We ran HSE06 on monoclinic SnTaPt2Se8 in No. 10 and found that its theoretical band gap is 0.0 eV. We ran SOGGA on hexagonal Ni2Cu2InSn in No. 187 and found that its energy of formation is -0.1 eV per atom. When orthorhombic VSiCSn in No. 25 is calculated with r²SCAN, the net moment is 0.8 μB per atom. When Pd6SbTe2 in I4mm (at 5 GPa) is calculated with PBEsol, the density of states within about 0.2 eV of the Fermi level is 0.597 states/eV per atom. We ran SCAN+rVV10 on ZnO (-1.2% biaxial strain in the (10-10) plane) and found that its mean electron mass is 0.18 electron masses. Measurements on unstrained ZnO (P63mc) find an electron mass of 0.28 m_e (density-of-states). When tetragonal MgAg2ZrSe4 in No. 82 is calculated with LDA, the mean electron mass is 0.75 electron masses. We ran PET-OMat-S (machine-learned potential) on tetragonal LiNbCoAl in No. 131 and found that its volume is 14 Å³ per atom. We ran r²SCAN on hexagonal Hf5Ge3 in No. 193 (-1.5% biaxial strain in the (0001) plane) and found that its lattice constant a is 7.824 Å, its lattice constant c is 5.562 Å, its density is 12.51 g/cm³, its mean distance to the nearest neighbour is 2.707 Å, its shortest distance from Ge to its first shell of neighbours is 2.682 Å and its longest distance from Ge to its first shell of neighbours is 3.268 Å. When unstrained Hf5Ge3 (P63/mcm) is measured, a = 7.865 Å (polycrystal, powder X-ray diffraction). We ran DSH on orthorhombic SiI3At in No. 31 (at 2 GPa) and found that its theoretical band gap is 3.3 eV. We ran PBEsol on monoclinic Ag2GeS3 in No. 9 (+1.5% biaxial strain in the (001) plane) and found that its volume is 22 Å³ per atom. Experiment gives unstrained Ag2GeS3 (Cmc21) a volume of 22.06 Å³/atom (diffraction). When hexagonal CdSc2HfO6 in No. 187 is calculated with HSE06 (remark: doubtful: it includes the strain energy of another functional's geometry), the energy of formation is -2.9 eV per atom. When monoclinic In5P2Bi2Sb in No. 5 is calculated with GAM, the volume is 35 Å³ per atom. When orthorhombic SrScAgTe3 in No. 63 is calculated with PBEsol (remark: doubtful: the gap is so narrow that the bands may be inverted), the mean electron mass is 0.62 electron masses. We ran r²SCAN on orthorhombic Li5NBr2 in No. 71 and found that its theoretical band gap is 2.8 eV. When monoclinic CoNi7Si2Ge2 in No. 6 (+1% biaxial strain in the (010) plane) is calculated with r²SCAN, the theoretical band gap is 0.0 eV. We ran rVV10 on monoclinic VHf2SeS5 in No. 8 (at 2 GPa) and found that its net moment is 0.1 μB per atom. We ran PBEsol+D3 on COTe in R3m and found that its lowest optical phonon at the zone centre (negative if imaginary) is 85.08 cm⁻¹. When tetragonal Pt2Ag3 in No. 139 (on the lattice of Pt2Pd3) is calculated with MACE-MPA-0 (machine-learned potential), the shear modulus (Hill average) is 64.46 GPa, the Young's modulus (Hill average) is 176.2 GPa, the elastic constant C11 is 339.8 GPa, the elastic constant C12 is 124.4 GPa, the elastic constant C13 is 196.9 GPa and the elastic constant C33 is 264.1 GPa. When monoclinic CrIBr2 in No. 5 (spins ferromagnetic) is calculated with HSE06, the theoretical band gap is 2.2 eV. When tetragonal SrMg4Ge3 in No. 123 is calculated with PBEsol, the volume is 22 Å³ per atom. We ran r²SCAN on hexagonal ScCuPb in No. 189 (+0.8% biaxial strain in the (10-10) plane) and found that its lattice constant c is 4.413 Å, its density is 8.683 g/cm³, its mean distance to the nearest neighbour is 2.800 Å, its shortest distance from Pb to its first shell of neighbours is 2.701 Å, its longest distance from Pb to its first shell of neighbours is 2.991 Å and its strain normal to the (10-10) plane is -0.704 %. We ran mBEEF on tetragonal La2Cu3Al4Ge in No. 115 (on the lattice of La2Au3Al4Ge) and found that its theoretical band gap is 0.0 eV. When cubic NiO in No. 221 is calculated with PBEsol (remark: not the ground state; doubtful: the cell isn't fully relaxed), the volume is 8 Å³ per atom. In experiments on NiO (Fm-3m), the volume is 9.08 Å³/atom (diffraction). We ran HSE06 on trigonal CaPb2Te3 in No. 164 and found that its theoretical band gap is 1.6 eV. When orthorhombic Ge2SeS3 in No. 26 is calculated with SG4 (remark: doubtful: the result may owe much to the strain of another method's geometry), the reflectance at 589 nm is 41.41 %, the refractive index at 589 nm is 4.000 and the extinction coefficient at 589 nm is 1.520. We ran PET-OMat-S (machine-learned potential) on hexagonal UO3 in No. 191 (remark: without LO-TO splitting) and found that its top optical phonon is 609 cm⁻¹. When monoclinic C2H4O2SSe in No. 7 is calculated with MS-PBEl, the hole mass (harmonic mean over directions) is 1.881 m_e. When orthorhombic Fe3CoPtNi7 in No. 47 is calculated with PBEsol, the lowest optical phonon at the zone centre (negative if imaginary) is 99.97 cm⁻¹. When rhombohedral NpNi2 in No. 166 is calculated with PET-OMat-S (machine-learned potential) (remark: doubtful: it relaxed to a cell whose proportions differ from the given one's by over 8%), the elastic constant C44 is 39.73 GPa, the Poisson's ratio (Hill average) is 0.360, the longitudinal speed of sound in a polycrystal is 3.808 km/s, the transverse speed of sound in a polycrystal is 1.783 km/s and the elastic Debye temperature is 245.5 K. We ran HISS on Ni3Sb2 in Ibam (+2% biaxial strain in the (001) plane, other dimensions held) and found that its density of states within about 0.2 eV of the Fermi level is 0.304 states/eV per atom, its energy relative to the unstrained cell is 10.33 meV/atom and its mean in-plane stress, positive in tension is 5.105 GPa. We ran r²SCAN on orthorhombic Sc2Zn5Pb in No. 38 and found that its energy of formation is -0.3 eV per atom. We ran PBEsol on orthorhombic Ta3AgAu in No. 42 (Fmm2 order) and found that its volume is 17 Å³ per atom.